At the GGA-PBE level, BaSrZr2O6 (Amm2) (+1.6% biaxial strain in the (100) plane) shows a CBM effective mass of 0.66 m₀.
According to GFN1-xTB (tight binding), ordered Sn0.2Si0.8C (P3m1) (+3% axial strain in the [11-20] direction) has a CBM effective mass of 0.74 m₀.
At the r²SCAN level, sphalerite-type CdSe shows a CBM effective mass of 0.09 m₀. When CdSe (F-43m) is measured, the electron mass is 0.119 m_e (film, doped, 10.5 nm, 4.2 K, cyclotron resonance).
According to r²SCAN, Y2O2Te (I4/mmm) (+2% biaxial strain in the (001) plane, other dimensions held) has a CBM effective mass of 1.50 m₀.
At the r2SCAN+D4 level, Ga6SSe5 (Cm) (remark: doubtful) shows a CBM effective mass of 0.15 m₀.
At the GGA-PBE level, AlAs3GaIn (Imm2) (remark: doubtful: the gap is so narrow that the bands may be inverted) shows a CBM effective mass of 0.02 m₀.
According to GGA-PBE, a sheet of ZrPtS2Se2 (+3% uniaxial strain in its plane, at right angles to a shortest lattice vector, other dimensions held) has a CBM effective mass of 0.44 m₀.
According to DFT-LDA, In4GaP5 (Cm) (+1.5% biaxial strain in the (010) plane) has a CBM effective mass of 0.05 m₀.